| Crystal | Space group | System | Functional | Remark | Result | experiment |
|---|---|---|---|---|---|---|
| BiIn2O6Y | P-3m1, #164 | +1.5% (0001) biaxial strain | DFT (PBEsol) | - | directionally averaged hole effective mass (harmonic mean) 1.711 m0; strain energy 4.068 meV atom⁻¹; ⟨σ∥⟩ (tension positive) 2.950 GPa | - |
| calcium dihydride (CaH2) | Fm-3m, #225 | - | DFT (PBEsol) | without LO-TO splitting | highest phonon wavenumber at q = 0 (without LO–TO splitting) 938 1/cm | - |
| scheelite-type zirconium(IV) silicate | - | +1% (001) biaxial strain | HSE06@PBE | - | calculated energy band gap 6.22 eV | unstrained ZrSiO4 (phase not stated): band gap 6.5 eV |
| Cl2Mg4NSb | I-4m2, #119 | - | AM05 | - | calculated energy band gap 0.49 eV | - |
| Al4P3As | R3m | - | BLYP | - | elastic stiffness coefficient c13 30.58 GPa; elastic stiffness coefficient c33 149.2 GPa; elastic stiffness coefficient c44 41.93 GPa; isotropic Poisson ratio (VRH) 0.226; Vickers hardness HV from an empirical formula 7.091 GPa; longitudinal acoustic velocity (polycrystalline average) 7.237 km/s | - |
| TaNbC | P-3m1 | - | r2SCAN meta-GGA | - | a 3.123 Å; c 9.926 Å; density 11.32 g/cc; ⟨dNN⟩ 2.194 Å | - |
| manganite (HMnO2) | - | at 4 GPa | r2SCAN meta-GGA | - | mean atomic volume 8.1 Å3/atom | HMnO2 (P21/c) at ambient pressure: volume 8.45 Å³/atom (diffraction) |
| Al5N6Y | P-3m1, #164 | - | GW (G0W0 from PBE) | - | calculated energy band gap 1.16 eV | - |
| tetragonal molybdenum digermanide | - | +0.5% (001) biaxial strain | PET-OMat-S (machine-learned potential) | without LO-TO splitting | highest phonon wavenumber at q = 0 (without LO–TO splitting) 242 1/cm | - |
| AsCd2Cl | P3m1, #156 | biaxially strained by +2.4% in the (0001) plane, cell otherwise fixed | PET-OMAD-S+D3(BJ) (machine-learned potential) | - | strain energy 10.95 meV atom⁻¹; ⟨σ∥⟩ (tension positive) 2.514 GPa | - |
| AsPSiZn | P3m1, #156 | - | DFT (PBEsol) | - | elastic stiffness coefficient c44 29.96 GPa | - |
| AgCuPdSn | Pm, #6 | -1.2% (100) biaxial strain | SevenNet-0 (machine-learned potential) | - | mean atomic volume 16.6 Å3/atom | - |
| chalcopyrite copper indium selenide | I-42d, #122 | - | DFT (PBEsol) | - | mean atomic volume 24.1 Å3/atom | volume 24.24 Å³/atom (diffraction) |
| NbSi2W | Pmmm, #47 | at 3 GPa | DFT-LDA | - | mean atomic volume 14.3 Å3/atom | - |
| S2SeSn4Te | C2/m, #12 | - | DFT-LDA | - | mean atomic volume 25.9 Å3/atom | - |
| CdHgSSe | P3m1, #156 | ε_[0001] = +1.6%, uniaxial | MACE-MPA-0 (machine-learned potential) | - | strain energy 1.400 meV atom⁻¹; uniaxial normal stress (compression negative) 0.993 GPa | - |